Calculated properties

compound & space group & system & method & remark & result & experimental value \\
\hline
YFe$_{3}$ & #166 & (0001) slab & RPBE & - & O adsorption energy (RPBE) -1.596 eV & - \\
Zr$_{3}$O & #167 & - & r2SCAN+rVV10 & - & V/N 18 A^3/atom & volume = 17.83 Å³/atom (diffraction) \\
dizirconium silicide & #140 & (1 1 1) slab & PBEsol & - & vacuum work function 3.7 eV & - \\
chalcopyrite BeSnP$_{2}$ & - & (1 1 0) slab & the study of adsorption in HSE06 (starting from r2SCAN's structures) & - & HSE06 adsorption energy of CO -0.56 eV & - \\
sodium zinc orthosilicate & #7 & neutral missing Zn atom ($\mathrm{V_{Zn}}$), Zn-rich & r2SCAN & - & defect formation energy 6.9 eV & - \\
Ba$_{3}$Fe$_{2}$O$_{6}$ & #14 & - & r2SCAN & - & V/N 17 A^3/atom & - \\
BaCu$_{2}$Ga & #166 & (0001) slab & r2SCAN+rVV10 & - & γ$_{surf}$ 0.9 J/m² & - \\
ScNbB$_{3}$ & #63 & (1 5 0) slab & r2SCAN & - & γ$_{surf}$ 3.1 J/m² & - \\
HfTiGe$_{4}$ & #38 & (1 0 4) slab & r2SCAN & - & γ$_{surf}$ 1.2 J/m² & - \\
BaPt2Sn2 & C2/m & - & r2SCAN & - & mass density 10.46 g cm⁻³; formation energy ΔE$_{cp}$ relative to the most competing phases -48 meV atom⁻¹; cohesion energy 4.85 eV/atom; DOS at E$_{F}$ 0.42 per eV per atom & - \\
Na$_{3}$GdI$_{2}$Br$_{4}$ & #14 & - & HSE06 & - & calculated direct gap E$_{g}$^dir 4.17 eV & - \\
Y$_{3}$RhGa$_{3}$ & #63 & - & r2SCAN & - & G-modulus 46 GPa; tensile modulus 115 GPa & - \\
Bi2Te3-type indium(III) telluride & - & - & r2SCAN+rVV10 & - & G-modulus 17 GPa; tensile modulus 43 GPa & - \\
tristrontium aluminate & #139 & neutral missing O atom ($\mathrm{V_{O}}$) & r2SCAN & - & change in net magnetic moment per vacancy 0.00 μB & - \\
MgCdTe$_{2}$ & #115 & (1 1 2) slab & RPBE & relaxed again to a volume 8% larger than its try's & C adsorption energy (RPBE) 5.46 eV & - \\
pentafluorophenylsilver & #63 & (3 1 1) slab & r2SCAN+rVV10 & may be polar & γ$_{surf}$ 0.3 J/m² & - \\
CuCdAlTe$_{3}$ & #20 & - & r2SCAN+rVV10 & - & vertical energy gap from the conduction band edge to the next band up 0.54 eV; minimum splitting between the top two valence bands near the VBM 0.00 eV; minimum eigenvalue of the hole effective-mass tensor 0.71 m_0; hole effective mass in the heaviest direction 0.82 m_0; magnitude of the exchange splitting of the valence band edge 0.00 eV; vertical energy spacing from the valence band edge to the next band below 0.02 eV & - \\
LiMnVO4 & Cmcm & - & HSE06 & - & calculated direct gap E$_{g}$^dir 3.82 eV; mass density 3.71 g cm⁻³; formation energy ΔE$_{cp}$ relative to the most competing phases -6 meV atom⁻¹ & - \\
lead cyanamide & #62 & B incorporated on the C sublattice ($\mathrm{B_{C}}$) & the study of a defect (r2SCAN+rVV10, against HSE06's band edges) & - & ΔE$_{f}$ of the defect at midgap under optimal growth conditions for its formation 2.22 eV & - \\
Hf$_{4}$N$_{5}$ & #87 & interstitial H ($\mathrm{H_{i}}$) & r2SCAN & - & binding energy E$_{b}$ of one inserted H atom 0.14 eV; volume change on inserting one H atom 0.3 Å3; net spin moment change of the simulation cell after inserting one hydrogen atom 0.00 μB & - \\
Cu$_{2}$CdSnTe$_{2}$S$_{2}$ & #42 & - & HSE06 & - & calculated E$_{g}$ 0.5 eV & - \\
LaMg$_{6}$Ga$_{2}$ & #123 & - & r2SCAN & - & V/N 23 A^3/atom & - \\
fluorite-type CoSi2 & Fm-3m & interstitial Ga & r2SCAN & with one Co atom pushed out of its site & volume change on inserting one Ga atom 15.0 Å3 & - \\
CeMgGa$_{3}$ & #119 & - & r2SCAN+rVV10 & - & ΔE$_{f}$ -0.5 eV/atom & - \\
CuSbSe & #62 & - & r2SCAN+rVV10 & - & G-modulus 24 GPa; tensile modulus 64 GPa & - \\
La$_{5}$Ge$_{3}$ & #193 & - & PBEsol & - & ΔE$_{f}$ -0.7 eV/atom & - \\
HfVB$_{4}$ & #191 & - & PBEsol & - & compression modulus 277 GPa & - \\
Sc15In16VS48 & P1 & - & HSE06+D3 & - & ΔE$_{f}$ -1.4 eV/atom & - \\
Zn$_{7}$Pd(O$_{2}$)$_{8}$ & #148 & - & r2SCAN & - & compression modulus 162 GPa & - \\
MgSnAsP & #9 & (2 2 $\bar{3}$) slab & r2SCAN & - & γ$_{surf}$ 0.8 J/m² & - \\
RbAgHfTe$_{3}$ & #11 & - & HSE06 & - & calculated direct gap E$_{g}$^dir 0.80 eV; calculated electronic band gap E$_{g}$ with SOC included 0.61 eV & - \\
BaAg$_{2}$Zn$_{3}$ & #191 & - & r2SCAN & - & magnetic moment per atom 0.0 μB per atom & - \\